DFT results

| formula | space group | case | functional | remark | calculated band-gap energy [eV] | experimental value |
|---|---|---|---|---|---|---|
| InGaPAs | I2$_{1}$2$_{1}$2$_{1}$, No. 24 | - | GGA-PBEsol | - | 0.38 | - |
| Sn$_{2}$SiGeO$_{8}$ | Immm, No. 71 | +3% biaxial strain in the (001) plane | r²SCAN | - | 1.02 | - |
| AgAsSe$_{2}$ | R$\bar{3}$m, No. 166 | at 1.5 GPa | PW91 | - | 0.00 | AgAsSe2 (rocksalt (B1), Fm-3m) at ambient pressure: band gap 0.9 eV |
| cadmium chloride CdCl$_{2}$ | R$\bar{3}$m, No. 166 | - | HSEsol | - | 4.50 | band gap 6.4 eV (single crystal, near-normal-incidence reflectance) |
| magnesium cadmium selenide MgCdSe$_{2}$ | R3m, No. 160 | at 4.5 GPa | PBE0@PBE | - | 3.13 | - |
| SnSi$_{3}$C$_{4}$ | P$\bar{4}$3m, No. 215 | -0.8% uniaxial strain along [111] | GW (G0W0@PBE) | - | 2.39 | - |
| hexagonal ZnTe | P6$_{3}$mc, No. 186 | - | HSE06@PBE | - | 2.25 | ZnTe (P63mc): band gap 2.3 eV (nanostructure, micro-photoluminescence of single nanowires at room temperature) |
| Ni3Ag3Sn2 | P4mm | at 10 GPa | rev-vdW-DF2 | - | 0.00 | - |
| Li$_{4}$AsH | I4$_{1}$/a, No. 88 | -2.25% uniaxial strain along [001], other dimensions held | GGA-PBEsol | - | 0.84 | - |
| Al$_{3}$As$_{2}$Sb | Cm, No. 8 | - | DFT-LDA | - | 1.05 | - |
| cubic perovskite PbSnO$_{3}$ | - | - | GGA-PBEsol | - | 1.48 | PbSnO3 (Fd-3m): band gap 2.8 eV (powder, UV-vis diffuse reflectance) |
| KLiBi2O6 | R3 | on the lattice of KLiNb2O6 | HSE06@PBE | - | 1.30 | - |
| MgZn3O4 | Pm | - | GGA-PBE | - | 1.29 | Mg0.25Zn0.75O (alloy, wurtzite, P63mc): band gap 3.8 eV (film, 300 K, optical absorption) |
| CaZrP2 | R-3m | - | BLYP | - | 0.00 | - |
| Cd3SeTe2 | Imm2 | +2.25% biaxial strain in the (001) plane | HSE06@PBE | - | 1.22 | - |
| titanium chromium aluminum carbide TiCrAlC | P3m1, No. 156 | +3% uniaxial strain along [0001] | GGA-PBEsol | - | 0.00 | - |
| titanium molybdenum sulfide Ti$_{3}$MoS$_{8}$ | P$\bar{6}$m2, No. 187 | +2.4% uniaxial strain along [11-20], other dimensions held | PBE+D3(BJ) | - | 0.00 | - |
| Pb3SnTi2O9 | Pmm2 | - | HSE03 | - | 2.86 | - |
| indium gallium sulfide InGaS$_{2}$ | P$\bar{6}$m2, No. 187 | - | GGA-PBEsol | - | 0.93 | - |
| gallium antimonide GaSb | Cmcm, No. 63 | at 2 GPa | r²SCAN | - | 0.00 | GaSb (sphalerite, F-43m) at ambient pressure: band gap 0.72 eV (at Γ) |
| LiSbS2 | R-3m | +2% uniaxial strain along [11-20], other dimensions held | PBE0@PBE | - | 1.97 | - |
| hafnium zirconium titanium oxide Hf$_{2}$ZrTiO$_{8}$ | Cm, No. 8 | - | HSE | - | 4.44 | - |
| strontium zirconium ruthenium oxide Sr$_{2}$ZrRuO$_{6}$ | I4/m, No. 87 | -4.5% biaxial strain in the (001) plane | HSE | doubtful: the run may have ended in a false, metastable or unconverged electronic or spin state | 0.00 | - |
| CsCl-type TlI | Pm-3m | - | RPBE | - | 1.55 | TlI (Cmcm): band gap 2.79 eV |
| H2SeO3 | P1 | at 6 GPa | GLLB-SC | - | 6.55 | - |
| WTiSe4 | - | sheet | HSEsol | - | 0.00 | - |
| GaSbSeTe$_{2}$ | - | 2D sheet | WC | doubtful: the gap is so narrow that the bands may be crossed or inverted | 0.04 | - |
| cubic BaTiO3 | Pm-3m | +2% uniaxial strain along [001] | HSE | - | 3.03 | unstrained BaTiO3 (Pm-3m): band gap 3.41 eV (thermal gap from high-temperature equilibrium conductivity (above 600 C), conductivity minimum vs PO2) |
| niobium tungsten molybdenum sulfide NbWMoS$_{6}$ | Cm, No. 8 | -1% biaxial strain in the (100) plane | PBE+D3(BJ) | - | 0.00 | - |
| CdCl2-type CoCl$_{2}$ | - | -2.25% biaxial strain in the (0001) plane | DFT-LDA | - | 0.00 | unstrained CoCl2 (R-3m): optical gap 3.35 eV (single crystal, charge-transfer absorption edge) |
| FeNiB2 | P21/m | -0.75% uniaxial strain along [100] | r²SCAN | - | 0.00 | - |
| scandium aluminum nitride ScAl$_{3}$N$_{4}$ | Pmm2, No. 25 | - | r²SCAN | - | 3.05 | - |